DFT results

| formula | symmetry | system | measured | functional | remark | result |
|---|---|---|---|---|---|---|
| Mn3O4 | Fd-3m | at 8 GPa | Mn3O4 (hausmannite, I41/amd) at ambient pressure: ordered moment 3.64 μB (for Mn, 4.7 K, octahedral B site) | GGA-PBE | - | largest atomic spin magnetic moment 4.034 μB |
| GdLaPd4 | F-43m | +2% biaxial strain in the (001) plane | - | DFT-LDA | - | largest atomic spin magnetic moment 6.856 μB |
| Gd5CuBi3 | P-62m | - | - | PBE+U | - | largest atomic spin magnetic moment 7.210 μB |
| bixbyite-type V2O3 | - | - | ordered moment 0.4 μB (cubic bixbyite, for V, 4 K, neutron powder diffraction) | r2SCAN meta-GGA | - | largest atomic spin magnetic moment 1.988 μB |
| LiCrS2 | C2/m | +0.5% uniaxial strain along [001] | unstrained LiCrS2 (P-3m1): ordered moment 2.26 μB (for Cr, powder neutron diffraction) | GGA-PBEsol | - | largest atomic spin magnetic moment 2.657 μB; energy difference ΔE with respect to the unstrained lattice 0.081 meV atom⁻¹; uniaxial stress σ (positive in tension) 0.482 GPa |
| YMnF6 | P42/mcm | - | - | r2SCAN meta-GGA | - | largest atomic spin magnetic moment 3.750 μB |
| Ba2FeTaO6 | P4/mmm | - | - | HSE03 | - | largest atomic spin magnetic moment 4.230 μB |
| Ag2FeGeO4 | Pc | - | - | PBE+U | - | largest atomic spin magnetic moment 3.720 μB |
| Sr3InCoO6 | R-3c | - | - | r2SCAN meta-GGA | - | largest atomic spin magnetic moment 0.000 μB |
| α′-NaV2O5 | - | - | - | PBE+U | - | largest atomic spin magnetic moment 0.639 μB |
| K2Mn6O13 | C2/m | - | - | PBE+U | - | largest atomic spin magnetic moment 3.360 μB |
| Sr3Mn2MoO9 | P63/mmc | - | - | r2SCAN meta-GGA | - | largest atomic spin magnetic moment 3.730 μB |
| 2H-BaMnO3 | P63/mmc | - | ordered moment 1.31 μB (for Mn, 1.7 K, neutron powder diffraction) | GGA-PBEsol | not the ground state | largest atomic spin magnetic moment 2.393 μB |
| LaCr2Tl2Al8 | Cmcm | - | - | GGA-PBE | - | largest atomic spin magnetic moment 2.300 μB |
| spinel ZnCr2S4 | Fd-3m | - | - | GGA-PBEsol | - | largest atomic spin magnetic moment 2.719 μB |
| KNiF3 | P4/mmm | - | KNiF3 (perovskite, Pm-3m): ordered moment 1.9 μB (for Ni, neutron diffraction) | HSE06 hybrid DFT | - | largest atomic spin magnetic moment 1.809 μB |
| V4PdAs | P4/mcc | - | - | GGA-PBE | - | largest atomic spin magnetic moment 0.000 μB |
| MgCoO2 | P3m1 | - | - | r2SCAN meta-GGA | not the ground state | largest atomic spin magnetic moment 2.631 μB |
| SrV2TlO6 | P4/mmm | - | - | r2SCAN meta-GGA | - | largest atomic spin magnetic moment 0.750 μB |
| Mg3TiNi2 | Fd-3m | - | - | GGA-PBE | - | largest atomic spin magnetic moment 0.000 μB |
| Bi2FeAlO6 | R3 | strained +6.75% in shear between [1-100] and [0001] | - | GGA-PBEsol | - | largest atomic spin magnetic moment 3.943 μB; energy difference ΔE with respect to the unstrained lattice 7.642 meV atom⁻¹; τ_shear 2.926 GPa |
| SnVMoSe6 | P3m1 | - | - | rev-vdW-DF2 | - | largest atomic spin magnetic moment 1.234 μB |
| Cu2V4O11 | C2/m | - | - | r2SCAN meta-GGA | - | largest atomic spin magnetic moment 0.000 μB |
| V6PbO15 | Cm | - | - | PBE+U | - | largest atomic spin magnetic moment 1.010 μB |
| K2MgCrF6 | I4/mmm | - | - | LDA+U | - | largest atomic spin magnetic moment 3.107 μB |
| CsCrP2Se7 | C2 | +1% uniaxial strain along [100] | - | HSEsol | - | largest atomic spin magnetic moment 3.164 μB |
| Gd2IrGa3 | P63/mmc | - | - | PBE+U | - | largest atomic spin magnetic moment 6.990 μB |
| KZnMnF6 | Imma | - | - | r2SCAN meta-GGA | - | largest atomic spin magnetic moment 3.730 μB |
| Ba2CoZnS4 | P4/mmm | - | - | optB86b-vdW | doubtful | largest atomic spin magnetic moment 1.256 μB |
| Eu2Ag12As7 | P-6 | - | - | PBE+U | - | largest atomic spin magnetic moment 6.720 μB |
| Mg14CuCoO16 | P4/mmm | - | - | HSE06 hybrid DFT | - | largest atomic spin magnetic moment 2.597 μB |
| LiMn4Co3O12 | Im-3 | - | - | PBE+U | - | largest atomic spin magnetic moment 3.570 μB |